{"compound": "trigonal Cd2EuSb2", "space_group": "P-3m1, #164", "method": "DFT-PBEsol", "mass density [g/cc]": 7.247, "mean NN distance [Å]": 2.940, "length of lattice vector a [Å]": 4.701, "lattice constant c [Å]": 7.427, "mean Cd-site bond distance (CN = 11) [Å]": 3.425, "measured": "a = 4.683 Å (single crystal, single-crystal X-ray diffraction)"}
{"compound": "tetragonal CaTiMnP2", "space_group": "I-4m2, #119", "method": "DFT-PBEsol", "mass density [g/cc]": 4.229, "mean NN distance [Å]": 2.517, "length of lattice vector a [Å]": 3.860, "lattice constant c [Å]": 10.80, "mean Ti-site bond distance (CN = 4) [Å]": 2.392}
{"compound": "B2 RhIn", "system": "-0.5% isotropic strain within the (110) plane", "method": "DFT (r2SCAN)", "mass density [g/cc]": 10.99, "mean NN distance [Å]": 2.765, "shortest Rh–neighbor distance in the first coordination shell [Å]": 2.765, "distance from rhodium to the furthest atom in its first coordination sphere [Å]": 2.785, "out-of-plane strain ε⊥ for the (110) orientation [%]": 0.553}
{"compound": "orthorhombic ordered V3Al0.5Ga0.5", "space_group": "Amm2, #38", "method": "DFT (r2SCAN)", "mass density [g/cc]": 6.143, "mean NN distance [Å]": 2.559, "length of lattice vector a [Å]": 4.285, "length of lattice vector b [Å]": 5.765, "lattice constant c [Å]": 8.806, "mean V-site bond distance (CN = 14) [Å]": 2.780}
{"compound": "tetragonal Zn3HfSnO7", "space_group": "I4mm, #107", "method": "DFT (r2SCAN)", "mass density [g/cc]": 6.589, "mean NN distance [Å]": 1.983, "length of lattice vector a [Å]": 4.057, "lattice constant c [Å]": 18.54, "average Zn-site bond length (first coordination sphere) [Å]": 2.659}
{"compound": "monoclinic RuGe", "space_group": "C2/m, #12", "method": "DFT-PBEsol", "mass density [g/cc]": 9.587, "mean NN distance [Å]": 2.502, "length of lattice vector a [Å]": 11.64, "length of lattice vector b [Å]": 3.843, "lattice constant c [Å]": 5.541, "β (conventional cell) [degrees]": 103.9}
{"compound": "Sr2CdO2I2", "space_group": "C2/m", "method": "DFT-PBEsol", "mass density [g/cc]": 5.391, "mean NN distance [Å]": 2.503, "length of lattice vector a [Å]": 12.32, "length of lattice vector b [Å]": 4.134, "lattice constant c [Å]": 8.275, "β (conventional cell) [degrees]": 123.0}
{"compound": "tetragonal Y2Pt4ZnIn3", "space_group": "P-4m2, #115", "method": "DFT (r2SCAN)", "mass density [g/cc]": 11.00, "mean NN distance [Å]": 2.749, "length of lattice vector a [Å]": 4.081, "lattice constant c [Å]": 12.39, "average In-site bond length (first coordination sphere) [Å]": 2.731}
{"compound": "orthorhombic carbon diselenide", "space_group": "Pnma, #62", "method": "HSE06+D3", "mass density [g/cc]": 2.822, "mean NN distance [Å]": 1.688, "length of lattice vector a [Å]": 9.263, "length of lattice vector b [Å]": 7.139, "lattice constant c [Å]": 6.049, "average Se-site bond length (first coordination sphere) [Å]": 1.688}
{"compound": "MgTe2O5", "space_group": "C2/c", "method": "DFT-PBEsol", "mass density [g/cc]": 5.312, "mean NN distance [Å]": 1.935, "length of lattice vector a [Å]": 8.303, "length of lattice vector b [Å]": 11.06, "lattice constant c [Å]": 5.201, "β (conventional cell) [degrees]": 109.8}
{"compound": "cubic elemental phosphorus", "space_group": "Pa-3, #205", "system": "at 3 gigapascals", "method": "r2SCAN+D3(BJ)", "mass density [g/cc]": 3.757, "mean NN distance [Å]": 2.392, "shortest P–neighbor distance in the first coordination shell [Å]": 2.392, "distance from phosphorus to the furthest atom in its first coordination sphere [Å]": 2.392, "(V − V0)/V0 [%]": -60.90, "measured": "P (phase not stated) at ambient pressure: density 1.82 g/cm³ (300 K)"}
{"compound": "rhombohedral BiCuO2", "space_group": "R-3m, #166", "method": "DFT-PBEsol", "mass density [g/cc]": 7.412, "mean NN distance [Å]": 1.943, "length of lattice vector a [Å]": 3.709, "lattice constant c [Å]": 17.18, "mean Bi-site bond distance (CN = 6) [Å]": 2.394}
{"compound": "ScCuHf2N4", "space_group": "Cmcm", "method": "DFT-PBEsol", "mass density [g/cc]": 9.576, "mean NN distance [Å]": 2.055, "length of lattice vector a [Å]": 3.148, "length of lattice vector b [Å]": 10.45, "lattice constant c [Å]": 11.00, "mean Sc-site bond distance (CN = 2) [Å]": 2.150}
{"compound": "W2MnRu3", "space_group": "P4/mmm", "method": "DFT-PBEsol", "remark": "not the ground state", "mass density [g/cc]": 14.64, "mean NN distance [Å]": 2.618, "length of lattice vector a [Å]": 2.716, "lattice constant c [Å]": 11.16, "mean W-site bond distance (CN = 14) [Å]": 2.885}
{"compound": "cubic molybdenum diphosphide", "space_group": "Pa-3, #205", "method": "DFT (r2SCAN)", "mass density [g/cc]": 4.809, "mean NN distance [Å]": 2.298, "length of lattice vector a [Å]": 6.019, "minimum Mo–neighbor distance d_min [Å]": 2.542}
{"compound": "La4GeAsSe2", "space_group": "Imma", "system": "Imma order with 46% unlike pairs", "method": "DFT (r2SCAN)", "mass density [g/cc]": 6.038, "mean NN distance [Å]": 3.066, "length of lattice vector a [Å]": 8.746, "length of lattice vector b [Å]": 8.754, "lattice constant c [Å]": 12.37}
{"compound": "cubic Mo2IrNiSi2", "space_group": "F-43m, #216", "method": "DFT (r2SCAN)", "mass density [g/cc]": 8.971, "mean NN distance [Å]": 2.409, "length of lattice vector a [Å]": 11.39, "mean Ir-site bond distance (CN = 8) [Å]": 2.521}
{"compound": "Sc2Pt8P", "space_group": "P4/mmm", "method": "DFT (r2SCAN)", "mass density [g/cc]": 16.20, "mean NN distance [Å]": 2.641, "length of lattice vector a [Å]": 3.959, "lattice constant c [Å]": 10.99, "mean P-site bond distance (CN = 8) [Å]": 2.451}
{"compound": "trigonal Ti2Re2S3Te5", "space_group": "P3m1, #156", "method": "rVV10", "mass density [g/cc]": 6.906, "mean NN distance [Å]": 2.639, "length of lattice vector a [Å]": 3.566, "lattice constant c [Å]": 26.26, "mean Ti-site bond distance (CN = 6) [Å]": 2.708}
{"compound": "trigonal Cu4In3Sn2Sb", "space_group": "P3m1, #156", "method": "DFT (r2SCAN)", "mass density [g/cc]": 7.829, "mean NN distance [Å]": 2.629, "length of lattice vector a [Å]": 4.306, "lattice constant c [Å]": 12.65, "mean Cu-site bond distance (CN = 8) [Å]": 2.715}
{"compound": "cubic titanium disulphide", "system": "+1% isotropic strain within the (110) plane", "method": "DFT (r2SCAN)", "mass density [g/cc]": 3.107, "mean NN distance [Å]": 2.431, "shortest Ti–neighbor distance in the first coordination shell [Å]": 2.428, "distance from titanium to the furthest atom in its first coordination sphere [Å]": 2.437, "out-of-plane strain ε⊥ for the (110) orientation [%]": -0.539, "measured": "unstrained TiS2 (P-3m1): density 3.28 g/cm³"}
{"compound": "trigonal NiPd3InSb", "space_group": "P3m1, #156", "method": "DFT (r2SCAN)", "mass density [g/cc]": 10.47, "mean NN distance [Å]": 2.657, "length of lattice vector a [Å]": 4.508, "lattice constant c [Å]": 5.537, "mean Sb-site bond distance (CN = 11) [Å]": 2.822}
{"compound": "tetragonal Tl2FeF5", "space_group": "P4/mmm, #123", "method": "hybrid DFT (HSE06)", "mass density [g/cc]": 5.815, "mean NN distance [Å]": 2.198, "length of lattice vector a [Å]": 6.354, "lattice constant c [Å]": 3.959, "mean Tl-site bond distance (CN = 10) [Å]": 3.045}
{"compound": "trigonal ScIn5B2N8", "space_group": "P3m1, #156", "method": "hybrid DFT (HSE06)", "mass density [g/cc]": 5.950, "mean NN distance [Å]": 1.927, "length of lattice vector a [Å]": 3.373, "lattice constant c [Å]": 21.32, "mean In-site bond distance (CN = 4) [Å]": 2.116}